rock-salt tantalum carbide by DFT-r2SCAN → volume per atom 11.1 Å^3/atom [measured: volume = 11.04 Å³/atom (diffraction)]
ordered MoS0.25Se1.75 (space group Cm) by r²SCAN+D3(BJ) → volume per atom 20.1 Å^3/atom
RuRh (space group C2) by PET-OMAD-S (machine-learned potential) → volume per atom 13.4 Å^3/atom
Si2CGe (space group P3m1) by PET-OMAD-S (machine-learned potential) → volume per atom 14.9 Å^3/atom
niobium disulfide (space group I4_1/amd) by DFT-PBEsol → volume per atom 18.4 Å^3/atom
Sr4Sb4BiP3 (space group I4mm) by DFT-r2SCAN → volume per atom 31.1 Å^3/atom
B2 HfCo (space group Pm-3m) by PET-OMat-S (machine-learned potential) → volume per atom 15.7 Å^3/atom [measured: volume = 15.84 Å³/atom (diffraction)]
KSn3P3 (space group Pnma) by DFT-PBE → volume per atom 29.5 Å^3/atom
vacancy-ordered double perovskite Cs2TeCl6 (space group Fm-3m) by DFT-PBEsol → volume per atom 31.5 Å^3/atom [measured: volume = 31.65 Å³/atom (diffraction)]
lithium cuprate (space group Immm) by DFT-PBEsol → volume per atom 9.7 Å^3/atom [measured: volume = 9.85 Å³/atom (diffraction)]
BiSb3S2Te4 (space group Cm) by MACE-MPA-0 (machine-learned potential) → volume per atom 33.8 Å^3/atom
cadmium metatantalate (space group C2/m) by DFT-PBEsol → volume per atom 13.3 Å^3/atom
Hg2P3Cl (space group C2/c) by PET-OMAD-S (machine-learned potential) → volume per atom 21.5 Å^3/atom
TiGeSi2N4O2 (space group P1) by DFT-PBEsol → volume per atom 13.3 Å^3/atom
AlBN2 (space group R3m) by PET-OMat-S (machine-learned potential) → volume per atom 8.3 Å^3/atom
antifluorite lithium oxide by PBE+D3(BJ) → volume per atom 8.0 Å^3/atom [measured: volume = 8.23 Å³/atom (diffraction)]
MoSeTe (space group P-3m1) by PBE+D3(BJ) → volume per atom 21.8 Å^3/atom
YSc3In2P6 (space group C2/m) by DFT (LDA) → volume per atom 19.4 Å^3/atom
wurtzite ZnS (space group P63mc) by PET-OMAD-S (machine-learned potential) → volume per atom 19.2 Å^3/atom [measured: volume = 19.81 Å³/atom (diffraction)]
ordered Mg0.25Zn0.75O (space group Amm2) by rigid-ion Morse (force field) → volume per atom 12.3 Å^3/atom
YGa2 (space group P6/mmm) by SevenNet-0 (machine-learned potential) → volume per atom 21.2 Å^3/atom [measured: volume = 21.05 Å³/atom (diffraction)]
Ti5Al (space group P-62m) by EAM (force field) → volume per atom 17.3 Å^3/atom
NbWTi2O8 (space group Immm) by SevenNet-l3i5 (machine-learned potential) → volume per atom 11.6 Å^3/atom
NbCrN2 (space group P3m1) by DFT-r2SCAN → volume per atom 11.9 Å^3/atom